GGA-PBEsol predicts that a neutral arsenic-on-gallium antisite (As$_{\mathrm{Ga}}$) (site 1 of 2) in AlGa$_3$N$_2$As$_2$ (Cmm2) (32-site supercell) has a N(E) within ~0.4 eV of E$_F$ of 0.099 states/eV per atom. GGA-PBEsol predicts that titanium-site niobium (Nb$_{\mathrm{Ti}}$) in BST50 (BaSrTi$_2$O$_6$) (Amm2) (1-in-8 replacement) has a substitution energy E$_{sub}$ of 0.96 eV. HSE06@PBE predicts that nitrogen-site carbon (C$_{\mathrm{N}}$) (site 2 of 3) in Al$_5$GaN$_6$ (P31m) (dopant: C, 5.56%) has a calculated widest gap in the density of states around E$_F$ of 3.041 eV, a calculated energy gap between occupied and unoccupied states of 1.280 eV, a net magnetic moment of the simulation cell (spin only) of 1 μB and a largest single-site spin moment (m$_{max}$) of 0.174 μB. r²SCAN+rVV10 gives the (110) facet of B2 RuTi (Pm-3m) (8.6 Å thick) (remark: doubtful: it includes the strain energy of another functional's geometry) a surface formation energy of 3.08 J m⁻². rSCAN gives SeS5 (P1) (remark: doubtful: it includes the strain energy of another functional's geometry) an enthalpy of formation of 0.04 eV atom⁻¹. LDA predicts that a two-dimensional (2D) nanosheet of 3R-MoSSe (number of layers: 2) (remark: doubtful) has an EA of 3.87 eV. PBE+D3(BJ) gives a two-dimensional (2D) nanosheet of Ga$_3$In$_3$Se$_4$Te$_2$ (Cm) (number of layers: 1) an average nearest-neighbor distance ⟨d$_{NN}$⟩ of 2.569 Å, a thickness excluding van der Waals radii of 5.401 Å, a cell length a of 4.007 Å and a b-axis length of 20.71 Å. GGA-PBE predicts that the (11-20) facet of Al$_3$As$_2$Sb (P3m1) (4.1 Å thick) has an E$_{vac}$ − E$_{VBM}$ of 5.31 eV. PW91 gives the (001) facet of NiPdGe (P4/nmm) (18.6 Å thick) (remark: doubtful: it includes the strain energy of another functional's geometry) a surface formation energy of 1.00 J m⁻². When WSSe (R3m) is measured, the optical gap is 1.77 eV (film, 1 layer, 295 K, micro-photoluminescence peak). HSE06@PBE predicts that a two-dimensional (2D) nanosheet of WSSe (R3m) (number of layers: 2) has a calculated band gap E$_g$ of 1.47 eV. GGA-PBEsol predicts that SnGe$_2$S$_3$ (P3m1) has a cell length a of 3.848 Å and a cell parameter along the c axis of 9.694 Å. AM05 gives the (11-20) facet of TiHgN$_2$ (P3m1) (6.9 Å thick) an E$_{vac}$ − E$_{VBM}$ of 4.15 eV. r²SCAN predicts that germanium-site aluminum (Al$_{\mathrm{Ge}}$) (site 3 of 5) in Ge$_5$Si$_3$ (P3m1) (dopant: Al, 5%) has a cell length a of 3.933 Å, a cell parameter along the c axis of 12.97 Å, a mean dopant-site bond length (CN = 4) of 2.434 Å and a lattice volume change on a per-atom basis of 0.260 %. revPBE predicts that the (110) facet of α′-FeCo (10.0 Å thick) has an E$_{vac}$ − E$_F$ of 4.42 eV. GGA-PBEsol predicts that a two-dimensional (2D) nanosheet of Al$_2$TeSe (remark: doubtful) has an E$_{vac}$ − E$_{VBM}$ of 5.22 eV. HSE predicts that the (10-10) facet of InSc$_2$N$_3$ (P-3m1) (8.4 Å thick) has a calculated band gap E$_g$ of 0.76 eV. EAM (force field) gives a neutral vacancy (V$_{\mathrm{Ru}}$) in hcp ruthenium (36-atom host supercell, chemical potentials taken from the elemental phases) an energy of formation of 2.18 eV. LDA predicts that AlCoFeV (F-43m) has a volume per atom of 11.0 Å³/atom. r²SCAN predicts that Th4O4SeS3 (I4mm) has a D$_{calc}$ of 8.873 g/cm^3, an average nearest-neighbor distance ⟨d$_{NN}$⟩ of 2.607 Å, a cell length a of 5.646 Å, a cell parameter along the c axis of 13.71 Å, an average bond length from Se to its 13 closest atoms of 3.204 Å and an average bond length from S to its 13 closest atoms of 3.192 Å. HSE predicts that the (010) surface of SnGe (Imm2) (21.5 Å film, hydrogen-capped) (remark: doubtful: the step to a band edge, which was taken from another method's bands, may not hold here) has a calculated band gap E$_g$ of 0.00 eV. GGA-PBEsol predicts that the (001) surface of PbCrO4 (P21/c) (6.9 Å film) (remark: doubtful) has an E$_{vac}$ − E$_{VBM}$ of 7.31 eV. GGA-PBEsol gives the (111) surface of PtCu3 (Pm-3m) (8.6 Å film) an E$_{vac}$ − E$_F$ of 5.01 eV. PBEsol+D3(BJ) predicts that a neutral arsenic vacancy (V$_{\mathrm{As}}$) in cristobalite-type boron arsenate (30-atom host supercell, chemical potentials taken from the elemental phases) (remark: doubtful: it includes the strain energy of another functional's geometry) has an energy of formation of 8.09 eV. MACE-MPA-0 (machine-learned potential) gives anti-CdI2-type dititanium oxide (P-3m1) an enthalpy of formation of -1.89 eV atom⁻¹. HSE06@PBE gives the (11-20) facet of SnSiC$_2$ (P3m1) (8.4 Å thick) a calculated minimum direct energy gap of 1.012 eV. RPBE predicts that the (100) facet of Pt$_2$GeSi (Pmn2$_1$) (7.3 Å thick) (remark: doubtful) has a N(E) within ~0.2 eV of E$_F$ of 0.407 states/eV per atom. Stillinger-Weber (force field) predicts that Zn6Te2SSe3 (C2) has a volume per atom of 24.2 Å³/atom. In the lab, CsPbBr3 (Pnma) shows an ionisation energy of 5.8 eV (film). revPBE gives the (010) facet of cesium lead bromide (CsPbBr$_3$) (Pnma) (4.5 Å thick) an E$_{vac}$ − E$_{VBM}$ of 5.83 eV. Stillinger-Weber (force field) predicts that CdZn$_3$Se$_2$S$_2$ (Pm) has a volume per atom of 22.5 Å³/atom. revPBE predicts that the (001) facet of tetragonal rutile vanadium dioxide (4.2 Å thick) (remark: doubtful: it includes the strain energy of another functional's geometry) has a surface formation energy of 1.37 J m⁻². LDA+SOC predicts that the (100) facet of Te$_2$Se (C2) (10.8 Å thick) has an E$_{vac}$ − E$_{VBM}$ of 4.86 eV. Experimentally, TiSi (Pnma) has a = 6.55, b = 3.64, c = 4.99 Å (published cell of synthetic TiSi, on the paper's own axes). GGA-PBE gives FeB-type titanium monosilicide a cell length a of 6.535 Å, a b-axis length of 3.648 Å and a cell parameter along the c axis of 5.007 Å.